DFT results

With DFT-HSE06, we obtain for Ti substituting for Ta (site 3 of 3) in Ta3NbC4 (space group R-3m) (16.7% Ti) a density of states within about 0.4 eV of the Fermi level of 0.254 states/eV per atom. With r2SCAN+rVV10, we obtain for the (001) surface of ScNiAl2 intermetallic (space group No. 63) (6.6 Å thick) a work function of 4.06 eV. Calculations on the (010) surface of copper germanium selenide (Cu2GeSe3) (space group No. 36) (10.1 Å thick) with DFT-HSE06 yield a surface energy of 0.24 J/m2. Calculations on the (10-10) surface of Ga2AlSb3 (gallium aluminum antimonide) (space group No. 186) (3.7 Å thick) with HISS+SOC yield an ionization energy of 5.63 eV. Calculations on SrLaCuTe3 (strontium lanthanum copper telluride) (space group No. 11) with WC yield a hole mass (harmonic mean over directions) of 0.772 m_e. With r2SCAN+rVV10, we obtain for ThSi2-type yttrium disilicide (space group No. 141) a density of states within about 0.4 eV of the Fermi level of 0.421 states/eV per atom. Calculations on a film, in (100) orientation, of CaMg2Cu4 intermetallic (approximately 8 Å thick, indexed in the ordered unit cell, with Au on the outermost Cu sites) with DFT-PBEsol yield a work function of 4.24 eV. Calculations on a neutral V vacancy in RbVN2 (space group Fd-3m) (32-atom cell, from the pure elements) with DFT-HSE06 (remark: doubtful: it includes the strain energy of another functional's geometry) yield a formation energy of 12.54 eV. With AM05, we obtain for Zr2S (zirconium sulfide) (space group No. 194) a density of states within about 0.4 eV of the Fermi level of 0.588 states/eV per atom. With MACE-MPA-0 (machine-learned potential), we obtain for the (110) surface of Hf5Ru4Ni intermetallic (space group No. 123) (4.5 Å thick) a surface energy of 1.92 J/m2. With HSE12s, we obtain for the (11-20) surface of SrInAlGe2 (strontium indium aluminum germanide) (space group No. 156) (6.5 Å thick) (remark: doubtful: the gap is so narrow that the bands may be crossed or inverted) a calculated smallest direct gap of 0.147 eV. Calculations on a silver-for-copper substitution (Ag_{Cu}) (7-fold site) in Sc3Cu7Zn2 intermetallic (space group No. 166) (with 14.3% silver) with DFT-PBEsol yield a density of states within about 0.4 eV of the Fermi level of 0.693 states/eV per atom. With optB88-vdW, we obtain for a neutral native cobalt interstitial (Co_{i}) in MoCo3Si5 (molybdenum cobalt silicide) (space group No. 119) (36-atom supercell, elemental reference states) (remark: doubtful: it includes the strain energy of another functional's geometry) a formation energy of -0.02 eV. Calculations on the (010) β-sodium gallate surface (10.8 Å thick) with DFT-HSE06 yield a surface energy of 1.16 J/m2. With MACE-MPA-0 (machine-learned potential), we obtain for BiSb3Se6 (space group No. 11) a volume of 30.7 Å³/atom. Calculations on a sulfur-for-oxygen substitution (S_{O}) (4-fold site) in MgCuVO4 (magnesium copper vanadium oxide) (space group No. 63) (1/16 substitution) with DFT-HSE06 yield a lattice constant a of 5.894 Å, a lattice constant b of 8.627 Å, a lattice constant c of 6.397 Å, a mean distance from the doped site to its nearest neighbour of 2.151 Å and a change in volume per atom of 4.832 %. Calculations on the (010) surface of CeCoC2 (cerium cobalt carbide) (space group No. 9) (13.0 Å thick) with DFT-r2SCAN yield a work function of 2.99 eV. Calculations on Ba2AgSbO6 (space group No. 87) with DFT (LDA) yield a mean electron effective mass of 2.14 m_e. With PBE0, we obtain for tausonite (STO) a calculated widest gap near the Fermi level of 4.033 eV and a calculated gap between filled and empty levels of 4.033 eV. In experiments on it, the band gap is 3.25 eV (perovskite, ellipsometry). With MACE-MPA-0 (machine-learned potential), we obtain for a neutral platinum-on-aluminum antisite (Pt_{Al}) in Pt6PdAl intermetallic (space group No. 123) (32-atom supercell, elemental reference states) a formation energy of 2.68 eV. With EAM (force field), we obtain for the (110) surface of Ni2Cu intermetallic (space group No. 15) (10.7 Å thick) a surface energy of 3.00 J/m2. With DFT-PBEsol, we obtain for the (010) surface of cerium(III) sulfide (Ce2S3) (space group No. 62) (7.9 Å thick) a calculated band gap of 0.00 eV. Experimentally, bulk Ce2S3 (γ, I-43d) has a band gap of 1.9 eV (approximate, Ce 4f to 5d transition, red pigment). Calculations on an indium-for-antimony substitution (In_{Sb}) in SbTe5 (space group No. 10) (1/4 substitution) with DFT-HSE06 yield a density of states within about 0.4 eV of the Fermi level of 0.347 states/eV per atom. With DFT-HSE06, we obtain for the (100) surface of Ti2TaNi2Al5 (space group P4/mbm) (8.6 Å film) a density of states within about 0.2 eV of the Fermi level of 0.263 states/eV per atom. With DFT-r2SCAN, we obtain for Hg3Zn2SeTe4 (space group No. 44) a volume of 31.3 Å³/atom. With DFT-PBEsol, we obtain for a neutral tin-on-indium antisite (Sn_{In}) (next to 1 In, 6 Ni and 2 Sn) in Ni2InSn intermetallic (space group No. 25) (supercell size: 24 atoms) a density of states within about 0.4 eV of the Fermi level of 0.527 states/eV per atom. With DFT-r2SCAN, we obtain for the (11-20) surface of Ta2WMoC4 (tantalum tungsten molybdenum carbide) (space group No. 156) (5.9 Å thick) a density of states within about 0.2 eV of the Fermi level of 0.595 states/eV per atom. Calculations on SrIrCuZn intermetallic (space group No. 160) with DFT-PBEsol yield an elastic constant C13 of 18.89 GPa, an elastic constant C33 of 104.8 GPa, an elastic constant C44 of 13.17 GPa, a Poisson's ratio (Hill average) of 0.316, a longitudinal speed of sound in a polycrystal of 3.700 km/s and a transverse speed of sound in a polycrystal of 1.921 km/s. Calculations on the (110) surface of Y5RuIr4 intermetallic (space group No. 123) (7.2 Å thick) with DFT-PBEsol yield a work function of 3.92 eV. With optB88-vdW, we obtain for Y3RhIn2Al3 (space group P-62m) (remark: doubtful: it includes the strain energy of another functional's geometry) a formation energy of -0.68 eV/atom. Calculations on a 2D sheet of MgSb2F8 (space group No. 12) (thickness 1 layer) with r2SCAN+D3(BJ) yield a formation energy of -2.77 eV/atom. Calculations on a neutral aluminum monovacancy (V_{Al}) (next to 8 Al and 1 Fe) in LaFeAl11 intermetallic (space group No. 2) (supercell size: 26 atoms) with TASK yield a density of states within about 0.4 eV of the Fermi level of 0.393 states/eV per atom.